Computed values

According to WC, tetragonal La2CuGaAl6 (P4mm, #99) has a mean atomic volume of 20 Å^3/atom.
At the r²SCAN level, tetragonal CuZn2Al (I-4m2, #119) shows a mean atomic volume of 14 Å^3/atom.
According to PBEsol, monoclinic Ca6Se3O2 (C2/m, #12) (-0.5% biaxial strain in the (001) plane) has a mean atomic volume of 22 Å^3/atom.
At the r²SCAN level, tetragonal TaNiAl2 (P4/mmm, #123) shows a mean atomic volume of 14 Å^3/atom.
According to PBEsol, monoclinic MgMn2O3 (C2/m, #12) has a mean atomic volume of 10 Å^3/atom.
At the PET-OMAD-S (machine-learned potential) level, triclinic Sr2Al2Si2P5N (P1, #1) shows a mean atomic volume of 21 Å^3/atom.
According to MACE-MPA-0 (machine-learned potential), Zr2Ti2PbSb (I4mm) has a mean atomic volume of 21 Å^3/atom.
According to SevenNet-l3i5 (machine-learned potential), triclinic ordered MnAs1.5P2.5 (P1, #1) has a mean atomic volume of 16 Å^3/atom.
According to HSE06, rhombohedral ordered Cd0.2Hg0.8Se0.2Te0.8 (R3m, #160) has a mean atomic volume of 34 Å^3/atom.
According to PBEsol, tetragonal LaZr2Ni (P4/mmm, #123) has a mean atomic volume of 21 Å^3/atom.
According to SevenNet-l3i5 (machine-learned potential), SrCuBr4 (I4/mcm) has a mean atomic volume of 30 Å^3/atom.
According to HSE06+D3(BJ), trigonal Zr2SnS5Se (P3m1, #156) has a mean atomic volume of 22 Å^3/atom.
At the LDA level, rhombohedral ordered Ga0.8Al0.2P0.6Sb0.4 (R3m, #160) shows a mean atomic volume of 23 Å^3/atom.
According to rVV10, triclinic BeZnI3Br (P1, #1) has a mean atomic volume of 34 Å^3/atom.
At the r²SCAN+D4 level, tetragonal SrGa3Al4 (P4/mmm, #123) shows a mean atomic volume of 20 Å^3/atom.
According to r²SCAN+rVV10, tetragonal SNF (P-421c, #114) has a mean atomic volume of 14 Å^3/atom.
At the SG4 level, trigonal ordered In0.5Ga0.5As0.75Sb0.25 (P3m1, #156) (+1.6% uniaxial strain along [1-100]) shows a mean atomic volume of 27 Å^3/atom.
According to PET-OMat-S (machine-learned potential), tetragonal ordered Ga0.6Al0.4N (I-4m2, #119) has a mean atomic volume of 11 Å^3/atom.
According to HSE12+SOC, tetragonal YRu2GeSi (I4mm, #107) has a mean atomic volume of 17 Å^3/atom.
According to r²SCAN-L, trigonal Hf3C2F (P-3m1, #164) has a mean atomic volume of 13 Å^3/atom.
At the PET-OMat-S (machine-learned potential) level, tetragonal zirconium monosulfide (P4/nmm, #129) (+1.6% biaxial strain in the (110) plane) shows a mean atomic volume of 19 Å^3/atom. In experiments on unstrained ZrS (P4/nmm), the volume is 19.88 Å³/atom (diffraction).
According to HSE06+D3, rhombohedral hafnium(IV) sulfide (R-3m, #166) has a mean atomic volume of 23 Å^3/atom.
At the PBEsol level, tetragonal SrTiN2 (P4/nmm, #129) shows a mean atomic volume of 14 Å^3/atom.
According to SevenNet-l3i5 (machine-learned potential), triclinic PbB2ZrS5O (P1, #1) has a mean atomic volume of 21 Å^3/atom.